Simulation summary

| Compound | Space group | System | Theory | Remark | Result | observed |
|---|---|---|---|---|---|---|
| Hf₂TaNi₂Si₃ | Cm | biaxial ε∥ = -1.6%, (001) plane | GGA-PBEsol | - | DOS within ~0.4 eV of EF 0.431 states/eV per atom; strain energy 8.656 meV/atom; mean in-plane stress (negative in compression) -6.010 GPa | - |
| HfZrTi4N6 | P3m1 | - | GGA-PBE | - | DOS within ~0.4 eV of EF 0.409 states/eV per atom | - |
| ScAuGe | P4₂22 | - | SCAN | - | DOS within ~0.4 eV of EF 0.601 states/eV per atom | - |
| Cl | - | ultrathin sheet | MS2 | - | DOS within ~0.4 eV of EF 0.399 states/eV per atom | - |
| Hf₃Nb₄C₃N₄ | Cm | -0.5% uniaxial strain parallel to [010] | r2SCAN meta-GGA | - | DOS within ~0.4 eV of EF 0.312 states/eV per atom; strain energy 0.456 meV/atom; σ (uniaxial, tension positive) -2.330 GPa | - |
| Fe₂Mo | P6₃/mmc | - | GGA-PBE | doubtful | DOS within ~0.4 eV of EF 1.158 states/eV per atom; spin polarisation of the electronic states near the Fermi level 11.39 %; highest spin magnetic moment among all atomic sites 1.340 Bohr magnetons | - |
| monoclinic Ni₄B₃ | - | - | PBE+rVV10L | - | DOS within ~0.4 eV of EF 0.424 states/eV per atom | - |
| Ca2InGe | Fmmm | on the lattice of Ca2CdGe | WC | - | DOS within ~0.4 eV of EF 0.461 states/eV per atom | - |
| Zr2Ti4NbN7 | R-3m | at 12 GPa | GGA-PBE | - | DOS within ~0.4 eV of EF 0.389 states/eV per atom | - |
| Mn2Al2PbSi | P4mm | spins alternating (100) planes | DFT-LDA | - | DOS within ~0.4 eV of EF 0.995 states/eV per atom; highest spin magnetic moment among all atomic sites 0.000 Bohr magnetons; energy referenced to the solution from a ferromagnetic initial guess 43.98 meV per Mn atom | - |
| HfZr₃Se₈ | Cmmm | - | revTPSS | - | DOS within ~0.4 eV of EF 0.629 states/eV per atom | - |
| ZrTiV4Si12 | P2 | +1.5% shear strain between [100] and [010] | GGA-PBEsol | - | DOS within ~0.4 eV of EF 0.365 states/eV per atom; strain energy 1.099 meV/atom; shearing stress 1.782 GPa | - |
| Cu6SbAsSe8 | Amm2 | +0.75% biaxial strain in the (001) plane | r2SCAN meta-GGA | - | DOS within ~0.4 eV of EF 0.341 states/eV per atom; strain energy 0.543 meV/atom; mean in-plane stress (negative in compression) 0.535 GPa | - |
| Hf₃Zr₃SiC₂N₃ | Cm | biaxial ε∥ = -0.8%, (001) plane | DFT-LDA | - | DOS within ~0.4 eV of EF 0.280 states/eV per atom | - |
| HfMn₆Sn₆ | P6/mmm | spin-polarized, FM | DFT-LDA | - | DOS within ~0.4 eV of EF 0.649 states/eV per atom; spin polarisation of the electronic states near the Fermi level -0.80 %; highest spin magnetic moment among all atomic sites 2.226 Bohr magnetons | HfMn6Sn6 (P6/mmm): ordered moment 2.18 μB (for Mn, at 2 K, by neutron diffraction) |
| Bi₂Te | P3̄m1 | biaxial ε∥ = +1.5%, (0001) plane | PBE+D3 | doubtful | DOS within ~0.4 eV of EF 0.577 states/eV per atom | - |
| NbW₂Mo₃S₆Se₆ | P6̄2m | [0001] axis strained by +3%, remaining dimensions unchanged | GFN1-xTB (tight binding) | - | DOS within ~0.4 eV of EF 0.294 states/eV per atom; strain energy 3.429 meV/atom; σ (uniaxial, tension positive) 1.878 GPa | - |
| Ni₄SiGe₃ | Pmn2₁ | -3% uniaxial strain parallel to [001] | DFT-LDA | - | DOS within ~0.4 eV of EF 0.270 states/eV per atom; σ (uniaxial, tension positive) -4.515 GPa | - |
| MnFe₂Ni₃ | C2/m | biaxially strained by -1.5% in the (100) plane, cell otherwise fixed | BLYP | - | DOS within ~0.4 eV of EF 1.010 states/eV per atom; spin polarisation of the electronic states near the Fermi level 9.68 %; highest spin magnetic moment among all atomic sites 2.495 Bohr magnetons | - |
| Fe₃O₄ | F4̄3m | - | r2SCAN meta-GGA | - | DOS within ~0.4 eV of EF 0.424 states/eV per atom; spin polarisation of the electronic states near the Fermi level -93.89 %; Hill shear modulus 61.93 GPa; polycrystalline Young's modulus (Hill) 168.3 GPa; highest spin magnetic moment among all atomic sites 3.736 Bohr magnetons; ν_VRH 0.359 | Fe3O4 (Fd-3m): ordered moment 3.82 μB (single crystal, for Fe, 298 K, A (tetrahedral) site, 1.2% Ti, room temperature uncertain), Poisson's ratio 0.27; Fe3O4 (cubic, Fd-3m): Young's modulus 230 GPa (293 K, polycrystal average from single-crystal data); Fe3O4 (magnetite, inverse spinel, Fd-3m): shear modulus 60.3 GPa (single crystal, VRH average from single-crystal constants, GHz ultrasonic interferometry) |
| Mo3ReS8 | P-6m2 | -1% uniaxial strain along [11-20] | rev-vdW-DF2 | - | DOS within ~0.4 eV of EF 0.246 states/eV per atom | - |
| AgCuAs₂S₂ | Pmc2₁ | [100] axis strained by +1.6%, remaining dimensions unchanged | GGA-PBEsol | - | DOS within ~0.4 eV of EF 0.125 states/eV per atom; strain energy 1.328 meV/atom; σ (uniaxial, tension positive) 1.320 GPa | - |
| Nb₄S₅Se₃ | P3m1 | - | r2SCAN meta-GGA | doubtful | DOS within ~0.4 eV of EF 0.673 states/eV per atom | - |
| VMo₂N₃ | P6̄m2 | in the TiMo₂N₃ lattice | GGA-PBEsol | - | DOS within ~0.4 eV of EF 0.514 states/eV per atom | - |
| Co6ZrSiGe5 | P6mm | - | GGA-PBE | - | DOS within ~0.4 eV of EF 0.737 states/eV per atom | - |
| Sn₂Re₂SeTe₇ | P3m1 | - | rVV10 | - | DOS within ~0.4 eV of EF 0.692 states/eV per atom; spin polarisation of the electronic states near the Fermi level 2.77 % | - |
| In₃GaN₂As₂ | P4̄m2 | biaxial ε∥ = +1%, (100) plane | PBE+D3 | - | DOS within ~0.4 eV of EF 0.179 states/eV per atom | - |
| WMo₂VTe₈ | Pm | biaxial ε∥ = -1%, (001) plane | GGA-PBE | - | DOS within ~0.4 eV of EF 0.358 states/eV per atom | - |
| Hf₂WTiO₈ | C2/m | biaxial ε∥ = -0.8%, (010) plane | SCAN | doubtful | DOS within ~0.4 eV of EF 0.525 states/eV per atom | - |
| monoclinic RhBi₂ | - | biaxial ε∥ = -3%, (001) plane | LAK | - | DOS within ~0.4 eV of EF 0.290 states/eV per atom | - |
| C14 Laves phase MgZn₂ | - | - | GGA-PBEsol | doubtful | DOS within ~0.4 eV of EF 0.264 states/eV per atom | - |
| Ir5Sn7 | I4mm | - | LAK | doubtful | DOS within ~0.4 eV of EF 0.301 states/eV per atom | - |